First-principles data

Formula, Symmetry, System, Theory, Remark, Result, experiment
SrS₂, "I4/mcm, tetragonal", "neutral sulfur vacancy (V_{S}), calculated in a cell of 24 atoms", HSE06@PBE, -, computed maximum bandgap in the neighbourhood of the Fermi energy 2.555 eV; computed HOMO-LUMO gap 2.555 eV, "SrS2 (C2/c): band gap = 2.47 eV (nanostructure, diffuse reflectance)"
Pt₄Pd, "C2/m, monoclinic", -, EAM (force field), -, lowest q = 0 optical phonon frequency ν_opt (minus sign if imaginary) 78.81 1/cm, -
TiHfCN(110), "P4/mmm, tetragonal", d_slab = 8.9 Å, DFT (PBEsol), -, surface formation energy 1.52 J m-2, -
ZrScAg6, P-6m2, -, DFT-LDA, doubtful: it includes the strain energy of another functional's geometry, formation energy from the elements -0.11 eV per atom, -
Sc₂In(101̄0), "P6₃/mmc, hexagonal", d_slab = 8.6 Å, PET-MAD-S 1.6 (machine-learned potential), -, surface formation energy 1.39 J m-2, -
C15b Laves phase MgCu₄Sn, -, "bismuth-for-tin substitution (Bi_{Sn}), substituted fraction x = 1/4", PW91, -, mean density of states in a window of roughly ±0.4 eV centred on EF 0.203 states/eV per atom, -
Ta₂NbC₃, "P3̄m1, trigonal", -, PET-OMAD-S (machine-learned potential), -, atomic volume 11.0 Å^3/atom, -
Ge3Si, P3m1, "(11-20) surface, 9.9 Å film, hydrogen-capped", HSE06 hybrid DFT, -, conduction band minimum below the vacuum level 3.12 eV, -
GaAlN2, Pmn21, "(100) surface, 6.3 Å film", DFT (PBEsol), -, computed bandgap energy 2.30 eV, -
Pt₂GeSi, -, "slab cut parallel to the (100) plane, with a thickness of about 7 Å, orientation given in the ordered crystal's own axes", DFT (PBEsol), -, mean density of states in a window of roughly ±0.2 eV centred on EF 0.410 states/eV per atom, -
AlAs, -, "(10-10) film, about 14 Å thick, with P for the outermost As", PBE+D3(BJ), -, conduction band minimum below the vacuum level 4.05 eV, -
PtNiCuZn(110), "Pmm2, orthorhombic", d_slab = 8.7 Å, DFT (PBE), -, WF 5.01 eV, -
zinc-blende SiGe, F-43m, "(110) surface, 6.0 Å film, hydrogen-capped", PET-OMat-S (machine-learned potential), -, surface energy referenced to the bulk and molecular H₂ 0.150 J m-2, -
K4AgAuP2, C2/m, -, PBE+D3(BJ), doubtful, direction-averaged hole mass mh (harmonic mean) 2.053 m_0, -
TiPdSi₂, "P2₁/m, monoclinic", -, PET-OMat-S (machine-learned potential), -, compression modulus 138 GPa, -
Al4PAs2Sb, R3m, "Si substituting for Sb, 1 in 4", PET-OMat-S (machine-learned potential), -, substitution energy 0.55 eV, -